Computed values

triclinic HgTlAlSeTe3 in P1 was studied in DFT (PBEsol), where its volume per atom equals 31.6 Å^3/atom.

Within r2SCAN meta-GGA, orthorhombic Cd2OSe in Fdd2 is found to have a volume per atom of 21.6 Å^3/atom.

tetragonal CdHgZn2Te4 in P-42m was studied in DFT (PBEsol), where its volume per atom equals 31.0 Å^3/atom.

Within AM05, tetragonal Nb4Mo in I4/m ((001)-plane biaxial strain: +1%) is found to have a volume per atom of 17.3 Å^3/atom.

Within HSE06 hybrid DFT, tetragonal Co2RuAl3 in P4/mmm is found to have a volume per atom of 11.9 Å^3/atom.

trigonal Zr2SnS5Se in P3m1 was studied in r2SCAN+D3(BJ), where its volume per atom equals 23.2 Å^3/atom.

monoclinic Tl2SnPbS3 in Cm was studied in r2SCAN meta-GGA, where its volume per atom equals 28.2 Å^3/atom.

Within r2SCAN+D3(BJ)-ATM, orthorhombic LiTiZnGa in Pmmm is found to have a volume per atom of 14.8 Å^3/atom.

tetragonal Li2SrGeS4 in I-42m was studied in r2SCAN meta-GGA, where its volume per atom equals 21.0 Å^3/atom. In experiments on Li2SrGeS4 (I-42m), the volume is 20.73 Å³/atom (293 K, diffraction).

rhombohedral YGaO3 in R-3c was studied in DFT (PBEsol), where its volume per atom equals 10.9 Å^3/atom.

Within HSE06 hybrid DFT, monoclinic InGaS2Se in Cm ((001)-plane biaxial strain: +1.5%) is found to have a volume per atom of 26.1 Å^3/atom.

Within HISS, V5Mo in P-3m1 (-1.2% biaxial strain in the (0001) plane) (remark: doubtful: it relaxed to a cell whose proportions differ from the given one's by over 8%) is found to have a volume per atom of 13.2 Å^3/atom.